Calculated properties

formula; space group; system; theory; remark; result; measured
PdIn; Pm-3m; -; HSE06 hybrid DFT; -; "density of states within about 0.2 eV of the Fermi level 0.249 states/eV per atom; mean Fermi velocity 14.46 10⁵ m/s"; -
ZnRhTe; F4̄3m; (110) biaxial strain, ε = -2.4%; r2SCAN meta-GGA; -; "density of states within about 0.2 eV of the Fermi level 0.437 states/eV per atom; mean Fermi velocity 6.407 10⁵ m/s; energy relative to the unstrained cell 8.980 meV/atom; mean in-plane stress, positive in tension -3.130 GPa"; -
TaMnPd2; I4/mmm; -; DFT-LDA; not the ground state; "density of states within about 0.2 eV of the Fermi level 0.654 states/eV per atom; mean Fermi velocity 4.102 10⁵ m/s; spin polarisation near the Fermi level -31.79 %; largest spin moment on one atom 2.357 μB; magnetocrystalline anisotropy (positive for an easy axis) -0.906 meV/atom; magnetocrystalline anisotropy per volume (positive for an easy axis) -10.34 MJ/m³"; -
La₃Au₂; P4/mbm; -; HISS; -; "density of states within about 0.2 eV of the Fermi level 0.873 states/eV per atom; energy relative to the I4/mmm structure -22.54 meV/atom"; -
L12 Fe₃Ge; -; 120° magnetic order; DFT-LDA; -; "density of states within about 0.2 eV of the Fermi level 1.944 states/eV per atom; mean Fermi velocity 1.079 10⁵ m/s; largest spin moment on one atom 1.639 μB; energy relative to the parallel start 195.3 meV per Fe atom"; Fe3Ge (Pm-3m): ordered moment 2.2 μB (for Fe, by magnetisation measurements)
MgHfZn; P4/nmm; -; r2SCAN+rVV10; -; density of states within about 0.2 eV of the Fermi level 0.469 states/eV per atom; -
Y₄SiGeSe₂; Cmmm; -; r2SCAN meta-GGA; -; density of states within about 0.2 eV of the Fermi level 0.172 states/eV per atom; -
A15 V3Pd; Pm-3n; -; AM05; -; density of states within about 0.2 eV of the Fermi level 1.639 states/eV per atom; -
TiTaW₄; F4̄3m; -; rev-vdW-DF2; -; density of states within about 0.2 eV of the Fermi level 0.542 states/eV per atom; -
USn; Pm3̄m; -; DFT (PBEsol); -; "density of states within about 0.2 eV of the Fermi level 2.690 states/eV per atom; mean Fermi velocity 1.443 10⁵ m/s; spin polarisation near the Fermi level 69.30 %; largest spin moment on one atom 2.485 μB; energy relative to the P4/mmm structure 153.2 meV/atom"; -
lanthanum copper oxide; I4/mmm; keeping the Gd₂CuO₄ lattice; r2SCAN-L; -; density of states within about 0.2 eV of the Fermi level 0.121 states/eV per atom; -
Sn2Ge3C; P3m1; -; DFT (PBEsol); -; "density of states within about 0.2 eV of the Fermi level 0.124 states/eV per atom; shear modulus (Hill average) 37.75 GPa; Young's modulus (Hill average) 95.87 GPa; elastic constant C11 118.8 GPa; elastic constant C12 45.69 GPa; elastic constant C13 35.96 GPa"; -
Co₃NiAl₂; Cm; (100) biaxial strain, ε = +1.6%; DFT (PBEsol); -; "density of states within about 0.2 eV of the Fermi level 1.077 states/eV per atom; spin polarisation near the Fermi level -38.01 %; largest spin moment on one atom 1.142 μB; energy relative to the unstrained cell 0.857 meV/atom; mean in-plane stress, positive in tension 0.745 GPa"; -
Pd₃Se₄; C2/m; -; HSE06 hybrid DFT; -; density of states within about 0.2 eV of the Fermi level 0.341 states/eV per atom; -
Pd₄CdAg₂; Immm; -; r2SCAN meta-GGA; -; density of states within about 0.2 eV of the Fermi level 0.526 states/eV per atom; -
HoSeH; P6̄m2; -; PBEsol+SOC; not the ground state; "density of states within about 0.2 eV of the Fermi level 1.362 states/eV per atom; largest spin moment on one atom 3.662 μB; largest orbital moment on one atom, in size 4.047 μB"; -